When cubic RbZnF₃ is calculated with HSE06@PBE, the calculated energy band gap is 6.29 eV.
When wurtzite ZnS [P6₃mc] ((0001) biaxial strain, ε = -2%) is calculated with PBEsol+D3, the calculated energy band gap is 2.26 eV. Experiment gives unstrained ZnS (2H, P63mc) a band gap of 3.91 eV (2 K, gap at Gamma).
When AlBP₂ [P3m1] is calculated with hybrid DFT (HSE06), the calculated energy band gap is 1.07 eV.
We ran HSE06@PBE on Mg2ZnO3 [I4/mmm] (+0.75% biaxial strain in the (001) plane) and found that its calculated energy band gap is 4.30 eV.
When 3C-GaP (at 1 GPa) is calculated with GW (G0W0 from PBE), the calculated energy band gap is 2.15 eV. Measurements on GaP (F-43m) find a band gap of 2.3 eV (p-type).
We ran AM05 on inverse perovskite La₃InN and found that its calculated energy band gap is 0.00 eV.
We ran GW (G0W0 from PBE) on antifluorite Na₂O (at 5 GPa) and found that its calculated energy band gap is 4.29 eV.
We ran rVV10 on LaBi2O4Cl [P4/mmm] and found that its calculated energy band gap is 1.13 eV. In the lab, LaBi2O4Cl (P21/c) shows a band gap of 2.79 eV (powder, optical absorption edge).